[r²SCAN+rVV10] monoclinic calcium thiocyanate in C2/c: wavenumber of the softest optical phonon = 81 cm-1, maximum zone-center phonon frequency with LO-TO splitting = 2128 cm-1, combined spectral width of the hyperbolic regions = 206 cm-1, frequency of the softest polar mode = 81 cm-1
[r2SCAN] orthorhombic Pd5Ga3 in Cmmm: hyperbolic bandwidth = 0.00 eV, CIELAB chroma = 3, L* value = 81, color coordinate a* = -2, CIELAB yellow-blue coordinate b* = 2, minimum plasma frequency over polarization directions = 4.43 eV
[r2SCAN] hexagonal Sc2Os3Al in P63/mmc: net magnetization = 0.00 Bohr magnetons per atom
[PBEsol] hexagonal Yb3AuHg2Cd3 in P-62m: direction-averaged CLTE (PBEsol, full QHA, T = 300 K) = 21.8 10⁻⁶/K, degree of compensation of positive thermal expansion by NTE modes at T = 300 K, calculated with PBEsol = 2 %
[r²SCAN+rVV10] hexagonal Rb6HgTe4 in P63mc: ρ_calc = 4.25 g/cm3, energy above the convex hull of competing phases = -23 meV per atom, cohesive energy per atom = 2.52 eV/atom
[r2SCAN] K2HfB6O12 in R-3: ρ_calc = 3.36 g/cm3, cohesive energy per atom = 6.53 eV/atom
[strained cells' stresses (r²SCAN+rVV10)] trigonal zirconium(IV) selenide in P-3m1: longitudinal (P-wave) modulus fed into AMSET = 66 GPa
[r²SCAN+rVV10] tetragonal PbLa2Se4 in I-42d: hole effective mass in the heaviest direction = 5.75 m₀, splitting between the top two valence bands at the VBM = 0.17 eV, minimum energy separation to the next conduction band for states near the CBM = 0.40 eV, closest approach in energy of the top valence band to the next lower band around the VBM = 0.00 eV, splitting between the spin-up and spin-down conduction band minima = 0.00 eV, energy separation between the VBM and the opposite-spin valence band edge = 0.00 eV
[r2SCAN] ZnBeS2 in I-42d: ρ_calc = 3.42 g/cm3, energy above the convex hull of competing phases = 12 meV per atom, cohesive energy per atom = 3.88 eV/atom
[r2SCAN] orthorhombic MoPtSi in Pnma: calculated bandgap = 0.00 eV
[HSE06 with spin-orbit coupling] orthorhombic NaAuIn2 in Cmcm: HSE06 band gap including spin–orbit coupling = 0.00 eV, E_inv (HSE06, negative for inverted bands) = -1.89 eV, HSE06 topological band gap = 0.00 eV
[r2SCAN] tetragonal zirconium monosulfide in I41md: cell volume per atom = 17.9 Å³ per atom [observed: ZrS (P4/nmm): volume 19.88 Å³/atom (diffraction)]
[HSE06] monoclinic stannous hydroxychloride in C2/m: calculated lowest direct bandgap = 3.28 eV
[r2SCAN] tetragonal sodium tetrahydroaluminate in I-4: calculated lowest direct bandgap = 5.89 eV
[HSE06] monoclinic dipotassium tetratungstate in C2: calculated bandgap = 3.40 eV
[r2SCAN] B2 ScPt: minimum plasma frequency over polarization directions = 7.44 eV, flat-surface solar absorptance = 34 %, LSPR quality factor −ε′/ε″ (λ = 633 nm) = 0.98, reflectivity at 633 nm = 64 %, luminous transmittance in daylight (10 nm film) = 57 %